DFT results

formula; space group; case; functional; volume per atom [Å³/atom]; measured
Sc2AlP3; P-6m2; -; PBEsol; 17.8; -
cesium hexachloroplatinate(IV); Fm-3m; -0.75% axial strain in the [001] direction; PBE; 32.9; unstrained Cs2PtCl6 (Fm-3m): volume = 29.41 Å³/atom (diffraction)
Li3SbNi2O6; C2/c; -; PBE; 9.9; Li3SbNi2O6 (C2/m): volume = 9.40 Å³/atom (298 K, diffraction)
zinc tin trioxide; R3c; -; PBE; 11.8; -
CaZn2Sb2; P-3m1; biaxial ε_∥ = +3%, (0001) plane; PBE; 27.4; unstrained CaZn2Sb2 (P-3m1): volume = 25.50 Å³/atom (diffraction)
ordered Ge0.1Si0.9; R3m; -; SevenNet-0 (machine-learned potential); 20.7; -
γ-aluminum trihydride; -; biaxial ε_∥ = -3%, (010) plane; PET-OMat-S+D3(BJ) (machine-learned potential); 8.9; unstrained AlH3 (Pnnm): volume = 9.52 Å³/atom (293 K, diffraction)
Ge; P43212; -; rev-vdW-DF2; 21.4; volume = 20.45 Å³/atom (diffraction)